r²SCAN gives InNa$_{3}$S$_{3}$ (C2/c) an ionisation energy of a hydrogen-like donor of 71.8 meV, a donor Bohr radius of 11.4 Å and a static permittivity ε$_{s}$ in the screened Coulomb potential of a point charge of 9.3.

r²SCAN predicts that luzonite Ga3AlAs4 (P-43m) has a ΔH$_{f}$ of -0.49 eV atom⁻¹.

r²SCAN gives V2Mo2O11 (Cm) a V/N of 14.4 Å³/atom.

r2SCANh gives Ga$_{31}$InO$_{48}$ (P1) a bandgap calculated with spin–orbit coupling (SOC) of 4.10 eV, a density ρ of 6.74 g/cc and an energy above the lowest-energy combination of other phases of 85 meV per atom.

r²SCAN predicts that Zr$_{3}$O (R$\bar{3}$c) has a surface energy of the most stable facet and termination of 1.79 J m-2.

r²SCAN predicts that CrTiTaO6 (P42nm) has a magnetic moment per atom of 0.00 μB/atom.

HSE gives Ag2Mo2O7 (P-1) a calculated direct gap E$_{g}$^dir of 3.47 eV, a bandgap calculated with spin–orbit coupling (SOC) of 3.40 eV, a density ρ of 5.47 g/cc and an energy above the lowest-energy combination of other phases of 3 meV per atom. Experiment gives it a smallest direct gap of 2.71 eV (diffuse reflectance) and a band gap of 2.63 eV (diffuse reflectance).

r²SCAN predicts that the Al$_{5}$Ra$_{3}$(0001) surface (P6$_{3}$/mmc) (remark: on (0001), next to Al and Ra, at a higher saddle than the lowest, with the bond at 1.37 Å) has a r2SCAN saddle-point energy for N$_{2}$ dissociation of 0.345 eV.

r2SCAN+rVV10 predicts that the Bi$_{3}$SbTe$_{6}$(11$\bar{2}$0) surface (R3m) has a surface energy of 0.56 J m-2.

HSE06 (on a learned potential's structures, which DFT didn't relax again where its forces were small, with any size correction from that potential's own relaxations, and in HSE06's lattice) gives VLuO$_{4}$ (Cmcm) (ion: Cu, by: interstitial, directions: 1) a HSE06 migration barrier of interstitial Cu along the lowest-energy path of 1.022 eV.

HSE gives Sn$_{15}$Ca$_{8}$SiO$_{40}$ (Cm) a magnetic moment per atom of 0.00 μB/atom.

r²SCAN gives Ni$_{5}$Sc (P6/mmm) a largest local moment of 0.53 μB, a magnetization of 0.30 T, a modulus of the electron spin polarization P(E$_{F}$) of 50 % and a ferromagnetic stabilization energy relative to the lowest competing magnetic order of 24 meV per magnetic atom.

r2SCAN+U predicts that CrTi2O6 (P-1) (remark: the magnetic order is undecided) has a magnetic moment per atom of 0.22 μB/atom.

RPBE gives the TaTiN(01$\bar{1}$1) surface (P3m1) (slab: large) an O adsorption energy (RPBE) of -2.996 eV.

HSE06+D3 gives Na2SiO3 (Cmc21) a calculated direct gap E$_{g}$^dir of 6.25 eV, a density ρ of 2.74 g/cc and an energy above the lowest-energy combination of other phases of -49 meV per atom. When it is measured, the density is 2.614 g/cm³.

r²SCAN predicts that Ag$_{3}$Ca$_{3}$GeP$_{2}$ (P$\bar{6}$2m) has a ΔH$_{f}$ of -0.77 eV atom⁻¹.

r2SCAN+rVV10 predicts that Ag2CdGeS4 (Pmn21) has a bulk elastic modulus of 62 GPa.

r²SCAN predicts that GaInCuAgTe$_{4}$ (I$\bar{4}$) has an optical dielectric constant calculated with r2SCAN of 11.02.

an estimate of Ce³⁺'s light (PBEsol ΔSCF and a learned potential's force constants, scaled to measurement) gives Sr$_{2}$H$_{2}$Te (I4/mmm) an estimated Ce³⁺ 5d→4f emission energy of 1.78 eV.

HSE predicts that Cd$_{2}$P$_{2}$O$_{7}$ (P$\bar{1}$) has a calculated direct gap E$_{g}$^dir of 5.18 eV.

r²SCAN gives Al$_{7}$Cu (Fm$\bar{3}$m) a bulk elastic modulus of 100 GPa.

G0W0@r2SCAN gives In3SbO7 (Cmcm) (start: r²SCAN) a min. E$_{g}$^dir (G0W0, r2SCAN start) of 2.77 eV and an offset of the smallest direct gap above the band gap in G0W0 starting from r2SCAN of 0.18 eV.

RPBE predicts that the FeCrAs$_{4}$(011) surface (P2/m) has a N adsorption energy (RPBE) of 0.75 eV.

GGA-PBEsol predicts that the A15 IrMo$_{3}$(221) surface has a surface energy of 3.24 J m-2.

DD-r2SCANH with spin-orbit coupling predicts that Rb3Ta(O2)4 (I-42m) has a calculated band gap of 7.91 eV.

r2SCAN+rVV10 gives the PbLiI$_{3}$(11$\bar{2}$3) surface (R$\bar{3}$) a surface energy of 0.19 J m-2.

r²SCAN predicts that the BeRu$_{2}$Nb(331) surface (Fm$\bar{3}$m) has an electron work function of 4.37 eV.

HSEsol predicts that Sr3Nb2O8 (R-3m) has a calculated band gap of 5.79 eV.

r²SCAN gives NbLa$_{7}$Rb$_{24}$Sb$_{16}$O$_{48}$ (Cm) a calculated band gap of 0.83 eV.

r²SCAN gives the Al$_{2}$VTi(101) surface (P4/mmm) an electron work function of 4.15 eV.

r2SCAN+rVV10 predicts that V2Pd5Pt5 (C2/m) has a density ρ of 15.30 g/cc, an energy above the lowest-energy combination of other phases of 1 meV per atom, an energy of cohesion of 5.56 eV atom⁻¹ and a N(E$_{F}$) of 0.97 per eV per atom.

r²SCAN gives scheelite-type MoEuO$_{4}$ a ΔH$_{f}$ of -2.77 eV atom⁻¹.